Benchmark for C5H11NO5 (Cc)

Volume
- measured: 8.36 Å³/atom (122 K, diffraction)
- calculated, rVV10: 8.168 Å³/atom
- calculated, HSE06+D3: 8.064 Å³/atom
- calculated, r2SCAN+rVV10: 7.96 Å³/atom
- calculated, CHGNet 0.3.0+D3(BJ) (machine-learned potential): 7.93 Å³/atom
- calculated, r2SCAN+D3(BJ)-ATM: 8.097 Å³/atom
- calculated, r2SCAN+D3(BJ): 8.034 Å³/atom